DFT results

* lanthanum nickel ruthenium silicide (LaNiRuSi2) (#129): DFT (PBEsol) density of states within about 0.2 eV of the Fermi level 0.545 states/eV per atom
* YMnTiSn2 intermetallic (#119): mBEEF (remark: doubtful) density of states within about 0.2 eV of the Fermi level 0.562 states/eV per atom, spin polarisation near the Fermi level -13.81 %, largest spin moment on one atom 3.505 μB
* ordered NaGaS1.5Se0.5 (#160): DFT-LDA density of states within about 0.2 eV of the Fermi level 0.680 states/eV per atom
* Fe5Co3PtNi (P4mm), -1.5% uniaxial strain along [110]: MS2 (remark: doubtful: it relaxed to a cell whose proportions differ from the given one's by over 8%) density of states within about 0.2 eV of the Fermi level 0.634 states/eV per atom, spin polarisation near the Fermi level -55.06 %, largest spin moment on one atom 2.981 μB, energy relative to the unstrained cell 0.362 meV/atom, uniaxial stress, positive in tension -2.300 GPa
* orthorhombic tungsten phosphide, under uniaxial strain of +1.5% in the [010] direction: MS0 density of states within about 0.2 eV of the Fermi level 0.375 states/eV per atom
* Nb3Pt3Ge2Si (#189): rVV10 density of states within about 0.2 eV of the Fermi level 0.780 states/eV per atom
* Y2Pd6Al (C2/m): r2SCAN meta-GGA density of states within about 0.2 eV of the Fermi level 0.326 states/eV per atom
* gadolinium nickel aluminum germanide (GdNiAl4Ge2) (#166): optPBE-vdW density of states within about 0.2 eV of the Fermi level 0.210 states/eV per atom, spin polarisation near the Fermi level 5.31 %, largest spin moment on one atom 6.743 μB
* BaYCrNiO5 (#99): DFT-LDA density of states within about 0.2 eV of the Fermi level 0.498 states/eV per atom, spin polarisation near the Fermi level 68.82 %, largest spin moment on one atom 1.944 μB
* yttrium nitride (Y5N) (#166), under uniaxial strain of -2.25% in the [1-100] direction: DFT-LDA density of states within about 0.2 eV of the Fermi level 1.071 states/eV per atom
* Hf2SnS5Te (#156), under biaxial strain of +4.5% in the (0001) plane: rev-vdW-DF2 density of states within about 0.2 eV of the Fermi level 0.095 states/eV per atom, energy relative to the unstrained cell 35.29 meV/atom, mean in-plane stress, positive in tension 5.242 GPa
* yttrium iridium germanide (YIrGe2) (#63), under 3 GPa: r2SCAN+SOC density of states within about 0.2 eV of the Fermi level 0.393 states/eV per atom
* zirconium niobium carbide (ZrNbC2) (#187), under 5 GPa: revTPSS density of states within about 0.2 eV of the Fermi level 0.501 states/eV per atom, mean Fermi velocity 4.506 10⁵ m/s
* titanium iron nitride (Ti2FeN) (#166): r2SCAN+rVV10 density of states within about 0.2 eV of the Fermi level 0.518 states/eV per atom, mean Fermi velocity 2.863 10⁵ m/s, spin polarisation near the Fermi level 18.26 %, largest spin moment on one atom 2.271 μB
* Ag4CuNiSn2 intermetallic (#6), under uniaxial strain of +1% in the [100] direction: LAK density of states within about 0.2 eV of the Fermi level 0.327 states/eV per atom
* AsTe (#225): DFT-LDA density of states within about 0.2 eV of the Fermi level 0.523 states/eV per atom, mean Fermi velocity 15.36 10⁵ m/s
* HoAl2 (Fd-3m): PBEsol+SOC (remark: not the ground state) density of states within about 0.2 eV of the Fermi level 1.594 states/eV per atom, largest spin moment on one atom 3.450 μB, largest orbital moment on one atom, in size 3.761 μB [expt.: ordered moment 8.6 μB (for Ho, polarized neutron diffraction)]
* LaTiO3 (lanthanum titanium trioxide) (#74), using the LaGaO3 cell parameters: DFT (PBEsol) density of states within about 0.2 eV of the Fermi level 0.438 states/eV per atom
* AcAgSeO6 (#149), using the AcAgTeO6 cell parameters: DFT (PBEsol) density of states within about 0.2 eV of the Fermi level 0.909 states/eV per atom
* B2 CoFe (Pm-3m), +4.5% biaxial strain in the (110) plane, other dimensions held: HSEsol density of states within about 0.2 eV of the Fermi level 0.135 states/eV per atom, spin polarisation near the Fermi level 79.44 %, largest spin moment on one atom 3.350 μB [expt.: unstrained CoFe (Pm-3m): ordered moment 2.9 μB (for Fe)]
* Ba2IrAu intermetallic (#160): DFT (PBEsol) (remark: doubtful: the average over energy may be far from the value at the Fermi level itself, and can even change the other way) density of states within about 0.2 eV of the Fermi level 0.667 states/eV per atom
* ZrWMn4 intermetallic (#216): r2SCAN-L density of states within about 0.2 eV of the Fermi level 1.656 states/eV per atom
* iron osmium boride (Fe2OsB3) (#155): HISS density of states within about 0.2 eV of the Fermi level 0.248 states/eV per atom
* CoPd2Ni2 intermetallic (#107): DFT (PBEsol) density of states within about 0.2 eV of the Fermi level 1.348 states/eV per atom, spin polarisation near the Fermi level -71.52 %, largest spin moment on one atom 1.883 μB